DFT results

When CdS₂SeZn₂ (I4̄m2, no. 119) is calculated with GGA-PBEsol, the length of lattice vector a is 3.951 angstrom, the lattice parameter c is 16.95 angstrom, the mass density is 4.848 g/cc and the nearest-neighbor distance averaged over all atoms is 2.387 angstrom.

When NTiW (R3m, no. 160) is calculated with GGA-PBE, the enthalpy of formation is -0.69 eV/atom.

When ScAlP2 (P3m1) is calculated with PET-MAD-S 1.6 (machine-learned potential), the wavenumber of the lowest-lying optical phonon at the Brillouin zone centre (negative if imaginary) is 75.52 cm⁻¹, the mean κ_lat (T = 300 K) is 13.13 W/m-K, the κL (⊥ c, 300 K) is 15.21 W/m-K, the c-axis lattice thermal conductivity at 300 K is 8.961 W/m-K and the average κL at 300 K (isotopically pure) is 13.13 W/m-K.

When blue gold (AuIn₂) ([001] axis strained uniaxially by -1%) is calculated with GGA-PBEsol, the cell volume per atom is 23.3 Å³ per atom. Experiment gives unstrained AuIn2 (Fm-3m) a volume of 22.91 Å³/atom (diffraction).

When ordered Sc₀.₅In₀.₅N (P4/mmm, no. 123) (P = 6 GPa) is calculated with GW (G₀W₀@LDA), the calculated band gap Eg is 1.58 eV.

We ran r²SCAN on TaNb (P4/nmm) and found that its calculated band gap Eg is 0.00 eV.

When fluorite-type Ga₂Pt (+2% (110) biaxial strain) is calculated with GGA-PBEsol, the electron-phonon coupling strength λ is 0.683 and the average distance an electron travels between collisions at 300 K is 7.393 nm.

We ran GGA-PBE on zinc blende beryllium selenide (-2.25% (001) biaxial strain, out-of-plane dimension fixed) and found that its hole effective mass (harmonic mean over directions) is 0.350 m₀.